Si5C3SnGe (space group Cm)
functional: DFT-r2SCAN
density of states within about 0.4 eV of the Fermi energy: 0.129 states/eV per atom

LiPd (space group P-6m2), (11-20) surface, 6.9 Å film
functional: DFT-PBE
remark: doubtful
density of states within about 0.2 eV of the Fermi energy: 0.385 states/eV per atom

Na3OCl (space group Pm-3m), Te substituting for Cl, 1 in 8
functional: r²SCAN+D4
total spin moment ms of the cell: 1 μ_B
largest on-site spin moment: 0.208 μ_B

CdI2-type MnI₂, freestanding sheet, 2 ML
functional: rev-vdW-DF2
remark: not the ground state
electron affinity χ: 4.62 eV

In3Al2As2Sb3 (space group Cm)
functional: DFT-PBE
unit-cell edge length a: 7.697 angstrom
lattice parameter b: 4.444 angstrom
unit-cell parameter c: 18.36 angstrom

K₂Ag₈Te₃Se₃ (space group Pmm2)
functional: DFT-PBEsol
density of states within about 0.4 eV of the Fermi energy: 0.342 states/eV per atom

In₂S₃ (space group R-3m), freestanding sheet, 3 ML
functional: DFT (LDA)
cleaving energy: 0.18 J/m²

4Hb-TaSe₂
functional: r²SCAN+D3(BJ)
unit-cell edge length a: 3.469 angstrom
unit-cell parameter c: 25.22 angstrom
density: 8.563 g/cm3
mean nearest-neighbor separation: 2.592 angstrom
mean interlayer d-spacing: 6.304 angstrom
observed: a = 3.46, c = 25.18 Å (diffraction); TaSe2 (α): density = 8.6 g/cm³

YInN₂ (space group I4₁/amd), (001) face, 9.4 Å slab
functional: DFT (LDA)
remark: doubtful: it includes the strain energy of another functional's geometry
surface energy per unit area: 1.35 J/m²

GeSiN2O (space group P21), (001) surface, 19.2 Å film
functional: DFT-PBEsol
calculated energy band gap: 2.79 eV

AgTiGe (space group P-62m)
functional: DFT-PBE
average volume per atom: 17.0 Å³ per atom

SrAl₄ (space group I4/mmm), (100) face, 6.6 Å slab
functional: PBE+D3
WF: 3.86 eV
observed: SrAl4 (body-centred tetragonal, I4/mmm): work function = 3.05 eV (film, (001) face, UPS secondary electron cutoff)

Ba4TeSe3 (space group Pm-3m)
functional: PBE+D4
B0: 36 GPa

HT-clinoenstatite MgSiO₃, (001) face, 4.9 Å slab
functional: r²SCAN+rVV10
calculated energy band gap: 4.02 eV
observed: bulk MgSiO3 (enstatite, Pbca): band gap = 8.8 eV (300 K, normal-incidence specular reflectance)

ZrTiN (space group Cmmm)
functional: PET-MAD-S 1.6 (machine-learned potential)
remark: without LO-TO splitting
maximum zone-center phonon frequency (no LO-TO splitting): 574 cm-1

ordered CdSe₀.₅Te₀.₅ (space group R3m), neutral Te antisite on the Se site, 28-atom host supercell, chemical potentials taken from the elemental phases
functional: TPSS
remark: doubtful: it includes the strain energy of another functional's geometry
formation energy E_f: 0.42 eV

rocksalt LaAs, (001) face, 12.2 Å slab
functional: revPBE
remark: doubtful: it includes the strain energy of another functional's geometry
surface energy per unit area: 0.47 J/m²

wurtzite CdS (space group P63mc), neutral Cd interstitial, 36-atom cell
functional: DFT-HSE06
remark: doubtful: the step to a band edge, which was taken from another method's bands, may not hold here
calculated energy gap between occupied and unoccupied states: 0.421 eV

BaSrZrTiO₆ (space group Pmmm)
functional: mBJ
remark: doubtful
hole effective mass (harmonic mean over directions): 1.642 m₀

WMoSe2Te2 (space group Pmn21)
functional: PET-MAD-S 1.6+D3(BJ) (machine-learned potential)
modulus of rigidity (Hill average): 24.82 GPa
Hill Young's modulus EH: 61.72 GPa
Voigt-Reuss-Hill Poisson ratio ν_VRH: 0.243

CoIr₂ (space group P-3m1), (0001) face, 6.4 Å slab
functional: RPBE
remark: doubtful
net magnetic moment μ: 0.86 Bohr magnetons per atom

Hg₃SnS₄ (space group Cmmm)
functional: DFT-HSE06
calculated energy band gap: 0.00 eV

Cd₃ZnSeSTe₂ (space group Cm)
functional: DFT-PBEsol
speed of sound (longitudinal, polycrystalline): 3.610 km s⁻¹
aggregate shear-wave velocity VS: 1.741 km s⁻¹
Debye temperature from elastic wave velocities: 190.8 K

zinc-blende BeS (space group F-43m)
functional: PBE+D3
average volume per atom: 14.1 Å³ per atom

Ba₁₀InAl₁₀Bi (space group Pmm2), Y atom occupying a Ba lattice site (next to 6 Al, 7 Ba, 2 Bi and 1 In), Y doping level: 5%
functional: DFT-r2SCAN
unit-cell edge length a: 6.076 angstrom
lattice parameter b: 11.25 angstrom
unit-cell parameter c: 10.48 angstrom
average distance from the dopant site to its 16 nearest neighbors: 3.954 angstrom
lattice volume change on a per-atom basis: -0.936 %

WIrO4 (space group Cmmm)
functional: DFT-PBEsol
average volume per atom: 11.0 Å³ per atom

ZrTaS₄ (space group P2/m), freestanding sheet, 1L
functional: PBE+D3(BJ)
mean nearest-neighbor separation: 2.488 angstrom
distance between the outermost atomic planes: 3.048 angstrom
unit-cell edge length a: 3.469 angstrom
lattice parameter b: 6.045 angstrom

LuInScAlO₆ (space group R3)
functional: DFT-HSE06
remark: doubtful: it includes the strain energy of another functional's geometry
mixing enthalpy with respect to R3 Lu₂ScAlO₆ and R3 In₂ScAlO₆: -4.242 meV atom⁻¹

BaLiTeF (space group P4/nmm)
functional: PBE0@PBE
calculated direct gap Eg,dir: 4.057 eV

Mg3P2 (space group P-3m1), (11-20) surface, 12.4 Å film
functional: HSEsol
calculated direct gap Eg,dir: 1.586 eV
observed: bulk Mg3P2 (Ia-3): band gap = 1.6 eV (approximate value)

TiAs (space group P6₃/mmc), Ge atom occupying an As lattice site (site 1 of 2), 1 out of 16
functional: DFT-PBE
unit-cell edge length a: 3.651 angstrom
unit-cell parameter c: 12.12 angstrom
average distance from the dopant site to its 6 nearest neighbors: 2.557 angstrom
lattice volume change on a per-atom basis: 0.063 %

TiWRu₂ (space group P4/mmm)
functional: PET-OMat-S (machine-learned potential)
average volume per atom: 14.8 Å³ per atom